Q: What does HSE06 hybrid DFT give for AuPTe [Cm, No. 8]?
A: The electronic density of states near the Fermi level (within about 0.2 eV) is 0.212 states/eV per atom and the ⟨v_F⟩ is 7.756 10⁵ m/s.

Task: estimate the DFT (PBEsol) result for intermetallic MnPdPt2Ni2 [P2/m, No. 10].
Answer: enthalpy of formation -0.11 eV/atom

Task: estimate the PET-OMat-S (machine-learned potential) result for Ta5VCo10 [Immm] (+1.5% biaxial strain in the (001) plane).
Answer: volume 13.1 Å^3/atom

Q: What does DFT (PBEsol) give for strontium chromium oxide (Sr2Cr2O5) [Pmmm, No. 47]?
A: The enthalpy of formation is -2.38 eV/atom.

Task: estimate the MACE-MPA-0 (machine-learned potential) result for lead zirconium tin oxide (Pb2ZrSnO6) [P4mm, No. 99].
Answer: minimum optical phonon frequency ω_min at the Γ point (imaginary modes negative) -54.22 1/cm

Task: estimate the r2SCAN meta-GGA result for LaScOSe2 [P4/nmm, No. 129].
Answer: volume 22.4 Å^3/atom

Task: estimate the OFR2 result for intermetallic Pt5Li [P4/mmm, No. 123] (on the lattice of Pt5Cu).
Answer: electronic density of states near the Fermi level (within about 0.2 eV) 1.337 states/eV per atom

Measurements on SnSSe (alloy, P-3m1) find a band gap of 1.59 eV (nanostructure, diffuse reflectance).
Task: estimate the HSE06+D3 result for SnSSe [Pm, No. 6].
Answer: computed E_gap 1.37 eV

Measurements on unstrained V3Sn (P63/mmc) find a = 5.694, c = 4.555 Å (diffraction).
Task: estimate the r2SCAN meta-GGA result for D019 V3Sn [P63/mmc] (-0.5% biaxial strain in the (0001) plane).
Answer: unit cell dimension a 5.591 Å, c lattice constant 4.522 Å, volumetric mass density 7.367 g cm⁻³, mean nearest-neighbor separation 2.591 Å, shortest center-to-vertex distance in the Sn coordination polyhedron 2.800 Å and largest Sn–ligand distance in the first coordination shell 2.872 Å

Q: What does rev-vdW-DF2 give for tin platinum sulfide (SnPt3S8) [C2/m, No. 12]?
A: The electron band mass is 0.38 mₑ.

Task: estimate the r2SCAN meta-GGA result for ZrTiPd2Si2 [R3m].
Answer: volume 17.7 Å^3/atom

Task: estimate the DFT (PBEsol) result for SrPdS2O [Cmcm].
Answer: volume 18.1 Å^3/atom

Q: What does AM05 give for Cs2HI [P4/mbm, No. 127]?
A: The computed E_gap is 2.88 eV.

Q: What does r2SCAN meta-GGA give for strontium nickel tantalum oxide (Sr2NiTaO6) [Fm-3m, No. 225]?
A: The enthalpy of formation is -2.78 eV/atom.

Q: What does DFT (PBEsol) give for intermetallic MoRu5 [Cmmm, No. 65] (+2% biaxial strain in the (001) plane, other dimensions held)?
A: The electronic density of states near the Fermi level (within about 0.2 eV) is 1.142 states/eV per atom, the energy relative to the unstrained structure is 21.91 meV/atom and the average of the two in-plane principal stresses (tension taken as positive) is 13.05 GPa.

Q: What does rVV10 give for Te2SbAsCl2 [Cm]?
A: The bulk elastic modulus is 30 GPa.

As measured, BaTiO3 (Pm-3m) at ambient pressure has a band gap of 3.41 eV (thermal gap from high-temperature equilibrium conductivity (above 600 C), conductivity minimum vs PO2).
Q: What does GW (G0W0 from PBEsol) give for cubic perovskite barium titanium oxide (at 12 GPa)?
A: The computed E_g^dir is 3.387 eV.

Task: estimate the r2SCAN meta-GGA result for TiBi2FeO6 [R-3] (+1.5% biaxial strain in the (0001) plane).
Answer: largest single-site spin moment (m_max) 3.665 Bohr magnetons, energy relative to the unstrained structure 4.797 meV/atom and average of the two in-plane principal stresses (tension taken as positive) 4.380 GPa

Q: What does DFT (PBEsol) give for Ni2CuGa [P4/mmm]?
A: The minimum optical phonon frequency ω_min at the Γ point (imaginary modes negative) is 158.0 1/cm.

Q: What does vdW-DF2 give for Mg3Cd2HgTe6 [Cm] (-1.5% uniaxial strain along [100])?
A: The directionally averaged hole effective mass (harmonic mean) is 0.235 mₑ.

Task: estimate the GAM result for TlGaSSe [P63mc, No. 186].
Answer: computed E_g^dir 0.407 eV

Q: What does DFT (PBEsol) give for intermetallic OsGa2 [Fddd, No. 70]?
A: The enthalpy of formation is -0.21 eV/atom.

Q: What does DFT-LDA give for Cd5MgS5Se [Cm, No. 8]?
A: The electron band mass is 0.12 mₑ.

Q: What does DFT (PBEsol) give for CsRbO2 [C2/c]?
A: The enthalpy of formation is -1.10 eV/atom.